Simulation summary

ordered HfGe0.5Si0.5O4 [I-4m2] by LAK → volume 11.3 Å³ per atom
HfNbSi4Ti2 [Pmmm], under biaxial strain of +2.4% in the (001) plane by DFT-r2SCAN → volume 15.9 Å³ per atom
Ba2O6TaZr [P4/mmm], +2% strain applied along the [100] axis by DFT-PBEsol → volume 14.2 Å³ per atom
AuBiLi2 [F-43m] by DFT-PBE → volume 19.6 Å³ per atom [lab value: volume = 18.38 Å³/atom (diffraction)]